DFT results

With DFT-PBEsol, we obtain for tetragonal AlTiCo (I4mm, #107) a bulk modulus B$_0$ of 155 GPa.
Calculations on Zn2AsBr (P3m1) with PBE+D3(BJ) yield a ΔH$_f$ of -0.23 eV per atom.
With HSE06@PBE, we obtain for alpha-lithium aluminium oxide (R$\bar{3}$m, #166) a calculated bandgap energy of 8.01 eV.
With DFT-PBEsol, we obtain for cubic gallium mononitride a cell volume per atom of 11.4 Å^3/atom. Experiment gives GaN (P63mc) a volume of 11.52 Å³/atom (diffraction).
With DFT-PBE, we obtain for rhombohedral Zn$_3$Cd$_2$Mg$_2$Se$_7$ (R3m, #160) a direction-averaged hole mass m$_h$ (harmonic mean) of 0.324 m_0.
Calculations on rhombohedral NaH$_6$TeO$_6$F (R3, #146) with DFT (r2SCAN) (remark: doubtful) yield a direction-averaged hole mass m$_h$ (harmonic mean) of 6.364 m_0.
Calculations on cubic zinc monoselenide with GW (G0W0@PBE) yield a calculated bandgap energy of 2.40 eV. Experiment gives it a band gap of 2.58 eV (298 K, direct).
Calculations on tetragonal Tl$_2$FBr (P4/mmm, #123) with DFT-PBEsol yield a bulk modulus B$_0$ of 24 GPa.
With PBE+U, we obtain for orthorhombic MnScCsF$_6$ (Imma, #74) a net magnetization of 0.00 μB per atom.
With DFT-PBEsol, we obtain for hexagonal hafnium(III) nitride (P$\bar{6}$m2, #187) a cell volume per atom of 11.7 Å^3/atom. When HfN (Fm-3m) is measured, the volume is 11.53 Å³/atom (diffraction).
Calculations on hexagonal Sn$_6$Mn$_6$Sc (P6/mmm, #191) (opposite spins on successive (0001) layers) with optB86b-vdW yield a net magnetization of 0.00 μB per atom.
Calculations on monoclinic ordered PtS$_{0.5}$Se$_{1.5}$ (Pm, #6) with PW91 yield an electronic DOS in a window of about ±0.4 eV centered on the Fermi energy of 0.225 states/eV per atom.
Calculations on orthorhombic SnCu$_2$Ag (Amm2, #38) (biaxially strained by -0.75% in the (100) plane) with DFT-PBEsol yield an electronic DOS in a window of about ±0.2 eV centered on the Fermi energy of 0.261 states/eV per atom and an elastic strain energy of 1.020 meV/atom.
Calculations on orthorhombic TlAuH$_4$ (Cmmm, #65) with rev-vdW-DF2 yield a density of 8.467 g/cm3, a mean nearest-neighbor separation of 1.873 Å, a cell length a of 6.922 Å, a cell length c of 3.192 Å and a mean Tl-site bond distance (CN = 2) of 2.455 Å.
Calculations on cubic GeSnO$_3$ (Pm$\bar{3}$m, #221) (with the lattice vectors of GeTiO$_3$) with DFT-PBEsol yield a lowest zone-center optical phonon frequency (negative if imaginary) of -259.5 cm^-1, a mean clamped-ion dielectric constant of 7.204, a direction-averaged n(0) of 2.684 and a birefringence (n$_e$ − n$_o$) of 0.000.
Calculations on trigonal Ga$_3$NPAs (P3m1, #156) with PET-OMAD-S (machine-learned potential) yield a lowest zone-center optical phonon frequency (negative if imaginary) of 55.05 cm^-1.
With DFT-PBE, we obtain for hexagonal ordered InGa$_{0.5}$Al$_{0.5}$O$_3$ (P$\bar{6}$m2, #187) (uniaxial ε_[0001] = +1.6%, ε$_⊥$ = 0) (remark: without LO-TO splitting) a highest phonon wavenumber at q = 0 (without LO–TO splitting) of 662 cm^-1.
Calculations on orthorhombic MoTi$_3$Si$_4$ (Pmmm, #47) (-2.25% biaxial strain in (010), no Poisson relaxation) with vdW-DF-cx yield an electronic DOS in a window of about ±0.2 eV centered on the Fermi energy of 0.581 states/eV per atom.
Calculations on orthorhombic Sn$_2$Ag$_3$Co$_3$ (Pmm2, #25) (biaxially strained by +2% in the (100) plane) with DFT-PBE yield a cell volume per atom of 16.8 Å^3/atom.
With HSE06+D3(BJ), we obtain for a sheet of SnGeTe4 a calculated bandgap energy of 0.00 eV.
Calculations on tetragonal Al$_2$CuCo (P4/mmm, #123) with MACE-MPA-0 (machine-learned potential) yield a stiffness matrix element C44 of 101.4 GPa, a Poisson's ratio from the Hill-averaged bulk and shear moduli of 0.303, a polycrystalline longitudinal elastic wave velocity v$_l$ of 6.488 km s⁻¹, a polycrystalline transverse sound velocity of 3.447 km s⁻¹ and a Debye characteristic temperature from elastic data of 497.2 K.
Calculations on monoclinic ordered Rb$_{0.5}$K$_{0.5}$LaS$_2$ (C2/m, #12) with PET-OMat-S+D3(BJ) (machine-learned potential) yield a bulk modulus B$_0$ of 40 GPa.
With DFT-PBE, we obtain for tetragonal CrZrNbN$_3$ (I4mm, #107) an electronic DOS in a window of about ±0.4 eV centered on the Fermi energy of 0.405 states/eV per atom.
With rev-vdW-DF2, we obtain for trigonal InBNAs (P3m1, #156) a ΔH$_f$ of 0.39 eV per atom.